Within r²SCAN, Zn4S3Te (P3m1) is found to have a calculated Eg (direct) of 0.766 eV.
Within RPBE, CrAuO₂ (C2/m, monoclinic) is found to have a harmonic mean of the directional hole effective masses of 0.787 m0 and a max. atomic spin moment ms of 2.607 μB.
hcp Ru (P63/mmc) was studied in GGA-PBEsol, where its elastic-constant Debye temperature TD equals 578.0 K. In experiments on it, the Debye temperature is 580 K (A3).
MoZrTi₂C₄ (C2/m, monoclinic) (-1.5% equibiaxial strain in (001)) was studied in LDA, where its calculated energy gap equals 0.00 eV.
Within revPBE, CuZr (Pm-3m) is found to have a volume per atom of 17.7 Å3/atom.
fluorite-type gold dialuminide was studied in LAK, where its volume per atom equals 18.3 Å3/atom. Experiment gives it a volume of 18.00 Å³/atom (diffraction).
Pb₂LiO₆I (Fm3̄m, cubic) (+1.5% equibiaxial strain in (111)) was studied in HSE06@PBE, where its calculated energy gap equals 3.91 eV.
A free-standing 2D crystal of InSbSe₃ (lattice parameters set to BiSbSe₃ values) was studied in HSEsol, where its calculated energy gap equals 1.09 eV.
Within GGA-PBE, ReWO₆ (P4/mmm, tetragonal) (at 2.5 GPa) is found to have a volume per atom of 13.7 Å3/atom.
rutile iridium(IV) oxide was studied in PET-OMAD-S (machine-learned potential) (remark: without LO-TO splitting), where its maximum zone-center phonon frequency (no LO-TO splitting) equals 773 1/cm. In the lab, IrO2 (P42/mnm) shows a highest zone-centre phonon of 752 cm⁻¹ (rutile, A1g, highest of Raman-active modes only, Raman scattering).
RuAgCu (P3m1) was studied in PET-OMat-S (machine-learned potential), where its C44 equals 44.85 GPa, its Hill-averaged Poisson ratio equals 0.335, its longitudinal wave speed cL in a polycrystal equals 4.818 km s⁻¹, its polycrystalline transverse sound velocity equals 2.398 km s⁻¹ and its elastic-constant Debye temperature TD equals 328.8 K.
Within r2SCAN+D3(BJ), Te5Se7 (P1) (-2% biaxial strain in the (001) plane) (remark: doubtful: it relaxed to a cell whose proportions differ from the given one's by over 8%) is found to have a calculated energy gap of 0.61 eV.
Within r²SCAN, FeB-type hafnium monosilicide is found to have a density of states N(E) averaged over approximately EF ± 0.2 eV of 0.197 states/eV per atom.
Within SevenNet-l3i5 (machine-learned potential), Li2Sn2C3 (R3m) is found to have a min. optical phonon freq. at Γ (imag. as negative) of 77.63 1/cm.
Within MACE-MPA-0 (machine-learned potential), PbYPS (P4/mmm, tetragonal) (-3% equibiaxial strain in (001)) is found to have a min. optical phonon freq. at Γ (imag. as negative) of 49.47 1/cm.
Ti₂PbBaO₆ (P4/mmm, tetragonal) was studied in LDA (remark: doubtful), where its me* equals 0.61 m0.
Within GGA-PBEsol, AlIn₂Sb₃ (I4̄m2, tetragonal) is found to have a volume per atom of 32.7 Å3/atom.
Within GGA-PBEsol, HfTi2VO8 (Cm) (remark: doubtful: the gap is so narrow that the bands may be inverted) is found to have a me* of 5.09 m0.
Within GGA-PBEsol, aluminum(III) oxide (R3m, rhombohedral) ([0001] axis strained by +2.4%, remaining dimensions unchanged) is found to have a calculated energy gap of 4.01 eV. In experiments on unstrained Al2O3 (phase not stated), the band gap is 8.85 eV (perpendicular orientation).
Within PBE+D3(BJ), CuSe (P63/mmc) (started as NiAs type) is found to have a volume per atom of 16.4 Å3/atom.
Within AM05, PbSi₅Ge₆ (P3m1, trigonal) is found to have a density of states N(E) averaged over approximately EF ± 0.4 eV of 0.115 states/eV per atom.
Bi₂Cs₃ (C2/c, monoclinic) (uniaxial strain ε = -1% along [100]) was studied in MACE-MPA-0 (machine-learned potential), where its ΔE vs. the undeformed cell equals 0.226 meV per atom and its uniaxial stress (tension positive) equals -0.135 GPa.
TiScC₂ (R3̄m, rhombohedral) (uniaxial strain ε = -2% along [0001]) was studied in SevenNet-l3i5 (machine-learned potential), where its ΔE vs. the undeformed cell equals 4.739 meV per atom and its uniaxial stress (tension positive) equals -6.629 GPa.
YGa₇P₈ (P3m1, trigonal) was studied in RPBE, where its formation energy equals -0.45 eV per atom.
Within Stillinger-Weber (force field), wurtzite cadmium(II) telluride (P6₃mc, hexagonal) is found to have a min. optical phonon freq. at Γ (imag. as negative) of 53.43 1/cm.
Within GGA-PBEsol, NiHf₆Sb₂ (P6̄2m, hexagonal) ((0001) biaxial strain, ε∥ = +1%, ε⊥ = 0) is found to have a calculated energy gap of 0.00 eV.
cubic perovskite lead metastannate was studied in GGA-PBE, where its volume per atom equals 14.0 Å3/atom. As measured, PbSnO3 (Fd-3m) has a volume of 15.39 Å³/atom (diffraction).
Within GGA-PBE, cubic perovskite potassium bismuthate (Pm3̄m, cubic) is found to have a density of states N(E) averaged over approximately EF ± 0.2 eV of 0.372 states/eV per atom.
Within GGA-PBEsol, MgHg2STe2 (P3m1) is found to have a ρ of 6.408 g/cm^3, a mean NN distance of 2.640 Å, a lattice parameter a of 4.452 Å, a c lattice constant of 10.76 Å and a Mg-site bond length averaged over the 4 nearest neighbours of 2.675 Å.
Ti2CN (P3m1) was studied in GFN1-xTB (tight binding), where its volume per atom equals 9.5 Å3/atom.
In6Se7 (P21/m) (-2.25% biaxial strain in the (100) plane) was studied in PET-MAD-S 1.6 (machine-learned potential), where its ΔE vs. the undeformed cell equals 5.816 meV per atom and its half-trace of the in-plane stress tensor (compression negative) equals -1.623 GPa.
Zn4Te2SSe (C2) (C2 order) was studied in AM05, where its harmonic mean of the directional hole effective masses equals 0.280 m0 and its relative energy E_rel (reference: Amm2 ordering) equals -2.026 meV per atom.